PBEsol run on Cs4Mg2Pb2As3P [Fmm2] finished: enthalpy of formation = -0.4 eV per atom
PBEsol run on Cs2KRhCl6 [Fm-3m] finished: electron effective mass m* = 0.83 m_e
PBEsol run on MoMn5 [C2/m] finished: longitudinal wave velocity of the polycrystalline aggregate = 6.446 km/s, isotropic aggregate VS = 3.105 km/s, Debye temperature ΘD from the average sound velocity = 461.0 K
LDA run on Rh2ZnB2 [I4/mmm] finished: theoretical band gap = 0.0 eV
SOGGA run on Hg3Al3S3I2Br [P31m] finished: K0 = 19 GPa
r2SCAN run on Sc2MoSi5 [I4mm] finished: volumetric mass density = 4.451 g/cc, mean nearest-neighbour distance = 2.766 Å, unit-cell edge length a = 5.625 Å, length of lattice vector c = 7.694 Å, mean distance between the Si site and its first-shell neighbors = 2.795 Å
HSE06 run on L10 CoPt [P4/mmm], +2% [001] uniaxial strain, lateral dimensions fixed finished: theoretical band gap = 0.0 eV [measured: unstrained CoPt (phase not stated): band gap = 0 eV (metallic, no gap)]
r²SCAN+SOC run on Hf2ZrGa3Al6 [Fmmm] finished: atomic volume = 17 Å3/atom
rSCAN run on ordered AgBr0.2I0.8 [I4/mmm] (remark: doubtful: it includes the strain energy of another functional's geometry) finished: enthalpy of formation = -0.4 eV per atom
PET-OMAD-S (machine-learned potential) run on TaTiN2 [P321] (remark: without LO-TO splitting) finished: highest-frequency Γ mode without LO–TO splitting = 730 cm⁻¹
MACE-MPA-0 (machine-learned potential) run on CaPdAl6 [P4/mmm] (remark: without LO-TO splitting) finished: highest-frequency Γ mode without LO–TO splitting = 364 cm⁻¹
PET-OMAD-S (machine-learned potential) run on InAl3N3As [Pm], at 16 GPa (remark: without LO-TO splitting) finished: highest-frequency Γ mode without LO–TO splitting = 796 cm⁻¹
r2SCAN run on Mn2FePb [F-43m] (remark: not the ground state; doubtful; without LO-TO splitting) finished: highest-frequency Γ mode without LO–TO splitting = 137 cm⁻¹
PBEsol run on germanium oxide [I4_1/amd] finished: atomic volume = 11 Å3/atom [measured: GeO2 (P42/mnm): volume = 9.26 Å³/atom (diffraction)]
HSE06 run on In2Al2P3Sb [R3m], -1% biaxial strain in the (11-20) plane finished: theoretical band gap = 1.2 eV
GFN1-xTB (tight binding) run on InGa3Al2P6 [Pmm2] finished: K0 = 71 GPa
r2SCAN run on RbNaAuBi [Ama2] (remark: without LO-TO splitting) finished: highest-frequency Γ mode without LO–TO splitting = 151 cm⁻¹
r²SCAN+SOC run on NbIrSi [F-43m] finished: enthalpy of formation = -0.8 eV per atom
r²SCAN+SOC run on K2BeGeCl6 [R3] finished: theoretical band gap = 4.6 eV
PBEsol run on La3AuZn2 [P4/mmm] finished: atomic volume = 25 Å3/atom
optB88-vdW run on WRu3N4 [P3m1], at the lattice parameters of WMo3N4 finished: density of states N(E) averaged over approximately EF ± 0.2 eV = 0.635 states/eV per atom
r2SCAN run on Al4SbP3 [Amm2] finished: theoretical direct band gap = 0.812 eV
LDA run on TiNi4Cu [F-43m] (remark: doubtful) finished: density of states N(E) averaged over approximately EF ± 0.2 eV = 0.596 states/eV per atom
PET-OMat-S (machine-learned potential) run on aluminum orthophosphate [P2_1], biaxially strained by +2.4% in the (001) plane finished: lowest ω_opt(Γ) (< 0 if imaginary) = 17.53 cm⁻¹
LDA run on Rb2Pt [Fm-3m] finished: K0 = 22 GPa
rev-vdW-DF2 run on PSeBr [R3m] finished: orientationally averaged effective hole mass (harmonic average) = 0.552 m_e, shear modulus (VRH average) = 15.53 GPa, polycrystalline Young's modulus (Hill) = 39.92 GPa, second-order elastic constant C11 = 86.10 GPa, second-order elastic constant C12 = 30.08 GPa
LMBJ run on AlGaTe3 [Cc] finished: electron effective mass m* = 0.48 m_e
GFN1-xTB (tight binding) run on B3N2As [C222] finished: longitudinal wave velocity of the polycrystalline aggregate = 10.78 km/s, isotropic aggregate VS = 6.650 km/s, Debye temperature ΘD from the average sound velocity = 1080 K
PBEsol run on TiRh5 [Cmmm], under 5 GPa pressure finished: density of states N(E) averaged over approximately EF ± 0.2 eV = 1.043 states/eV per atom
N12-SX run on KLiHgTe2 [I-4m2] finished: atomic volume = 31 Å3/atom
r2SCAN run on Au2AgIn2Sn [P-4m2], biaxially strained by -2.25% in the (001) plane finished: density of states N(E) averaged over approximately EF ± 0.2 eV = 0.331 states/eV per atom, average in-plane stress (σxx + σyy)/2 (tensile > 0) = -0.931 GPa
LDA run on HfSe2 [R-3m] finished: atomic volume = 24 Å3/atom